Computed values

Within HSE, GaNb4S8 [F-43m, #216] is found to have a cell length a of 9.986 Å. Experimentally, it has a = 9.985 Å (293 K, diffraction). hexagonal Pd2Ge [P-62m] was studied in GGA-PBE, where its cell length a equals 6.762 Å and its unit-cell parameter c equals 3.506 Å. In experiments on it, a = 6.712, c = 3.408 Å (Fe2P type).